Calculated properties

[PBE] Ti₂CoNiSi₈ (titanium cobalt nickel silicide) (Cmmm, #65), Sc_Ti center, 1 out of 4: lattice constant a = 7.184 Å, lattice constant b = 14.07 Å, lattice constant c = 3.577 Å, mean distance from the doped site to its 8 nearest neighbours = 2.728 Å, change in volume per atom = 1.985 %
[PBEsol] SrCuSb (strontium copper antimonide) (P6₃/mmc, #194): lattice constant a = 4.473 Å, lattice constant c = 8.752 Å; vs experimental value: a = 4.527, c = 8.752 Å (powder, X-ray diffraction)
[PBE] Sc₂InN₃ (scandium indium nitride) (I4/mmm, #139), C_N center (next to 4 In and 2 Sc), 1 out of 15: lattice constant a = 3.224 Å, lattice constant c = 13.97 Å, mean distance from the doped site to its 6 nearest neighbours = 2.301 Å, change in volume per atom = 0.745 %
[PBEsol] α-Ga2O3 (R-3c), Mg substituting for Ga, 1 in 16: lattice constant a = 5.015 Å, lattice constant c = 13.47 Å, mean distance from the doped site to its 6 nearest neighbours = 2.066 Å, change in volume per atom = 0.491 %
[PBE] InAlNSb (R3m, #160), Te_Sb center, 1 out of 7: lattice constant a = 3.963 Å, lattice constant c = 19.80 Å, mean distance from the doped site to its 4 nearest neighbours = 2.747 Å, change in volume per atom = 0.755 %
[PBEsol] NaBiSSe (R3m, #160): lattice constant a = 4.089 Å, lattice constant c = 20.63 Å, density = 5.722 g/cm³, mean distance to the nearest neighbour = 2.874 Å, shortest distance between two atoms = 2.840 Å
[PBE+D3(BJ)] Sb4SeTe5 (Cm): lattice constant a = 19.89 Å, lattice constant b = 4.230 Å, lattice constant c = 7.327 Å, density = 6.535 g/cm³, mean distance to the nearest neighbour = 2.967 Å, β of the conventional cell = 97.05 °
[PBEsol] HfTi₂N₃ (hafnium titanium nitride) (I4/mmm, #139): lattice constant a = 3.060 Å, lattice constant c = 12.99 Å
[PBE] Cd₃Se₂S (Imm2, #44): lattice constant a = 4.322 Å, lattice constant b = 12.97 Å, lattice constant c = 6.109 Å, density = 5.112 g/cm³, mean distance to the nearest neighbour = 2.611 Å, shortest distance between two atoms = 2.573 Å
[PBEsol] Nb3VC2N2 (P3m1), Cl substituting for C (next to 3 Nb and 3 V), 12.5% Cl: lattice constant a = 2.948 Å, lattice constant c = 11.32 Å, mean distance from the doped site to its 6 nearest neighbours = 2.321 Å, change in volume per atom = 2.199 %
[PBE] Ta₂NbAsO₁₀ (Amm2, #38): lattice constant a = 7.023 Å, lattice constant b = 7.034 Å, lattice constant c = 9.276 Å, density = 4.999 g/cm³, mean distance to the nearest neighbour = 1.822 Å, mean distance from Ta to its 5 nearest neighbours = 1.928 Å
[PBEsol] PdSeS (Pca21): lattice constant a = 7.565 Å, lattice constant b = 5.703 Å, lattice constant c = 5.599 Å, density = 5.979 g/cm³, mean distance to the nearest neighbour = 2.276 Å, mean distance from Se to its 3 nearest neighbours = 2.374 Å
[LDA] Al₃AsSb₂ (Imm2, #44): lattice constant a = 4.223 Å, lattice constant b = 12.66 Å, lattice constant c = 5.956 Å
[PBEsol] intermetallic MoIr₃ (Pm3̄m, #221): lattice constant a = 3.850 Å, density = 19.58 g/cm³, mean distance to the nearest neighbour = 2.722 Å, shortest distance between two atoms = 2.722 Å
[PBEsol] Ti₂AlN (titanium aluminum nitride) (P6₃/mmc, #194), Zn_Al center, 12.5% Zn doping: lattice constant a = 2.966 Å, lattice constant c = 13.51 Å, mean distance from the doped site to its 12 nearest neighbours = 2.887 Å, change in volume per atom = -0.023 %
[PBEsol] trigonal elemental selenium, Sb_Se center, 1 out of 27: lattice constant a = 4.032 Å, lattice constant c = 5.132 Å, mean distance from the doped site to its 2 nearest neighbours = 2.658 Å, change in volume per atom = -0.239 %
[PBE] GaAlAsSb (P3m1, #156): lattice constant a = 4.236 Å, lattice constant c = 6.958 Å
[PBEsol] InGaAl₂O₆ (indium gallium aluminum oxide) (Cm, #8), Sn_In center, 1 out of 4: lattice constant a = 12.37 Å, lattice constant b = 3.074 Å, lattice constant c = 5.911 Å, mean distance from the doped site to its 6 nearest neighbours = 2.101 Å, change in volume per atom = 0.935 %
[LDA] Ga₂AlN₃ (gallium aluminum nitride) (P3m1, #156), Ti_Ga center (site 3 of 4), 1 out of 16: lattice constant a = 3.138 Å, lattice constant c = 15.26 Å, mean distance from the doped site to its 4 nearest neighbours = 1.957 Å, change in volume per atom = 0.593 %
[PBEsol] nickeline (nickel monoarsenide): lattice constant a = 3.601 Å, lattice constant c = 4.951 Å, density = 7.983 g/cm³, mean distance to the nearest neighbour = 2.419 Å, shortest distance between two atoms = 2.419 Å; vs experimental value: a = 3.609, c = 5.019 Å (niccolite), density 7.57 g/cm³ (hexagonal)
[PBEsol] red copper oxide (Cu₂O) (P4₂/nnm, #134), F_O center, doped with 12.5% fluorine and biaxially strained by +1.2% in the (001) plane: lattice constant a = 4.276 Å, lattice constant c = 4.244 Å, mean distance from the doped site to its 4 nearest neighbours = 1.988 Å, change in volume per atom = 2.761 %
[PBE] Na₂AgBi₃S₆ (sodium silver bismuth sulfide) (P1̄, #2): lattice constant a = 4.051 Å, lattice constant b = 7.127 Å, lattice constant c = 10.68 Å
[PBEsol] CeFeSi (cerium iron silicide) (P4/nmm, #129): lattice constant a = 3.992 Å, lattice constant c = 6.568 Å, density = 7.107 g/cm³, mean distance to the nearest neighbour = 2.500 Å, shortest distance between two atoms = 2.317 Å; vs experimental value: a = 4.062, c = 6.752 Å (tetragonal, X-ray diffraction)
[PBE] Ni₈GeSi₇ (Pm, #6): lattice constant a = 5.233 Å, lattice constant b = 3.356 Å, lattice constant c = 11.30 Å, density = 6.180 g/cm³, mean distance to the nearest neighbour = 2.296 Å, β of the conventional cell = 90.04 °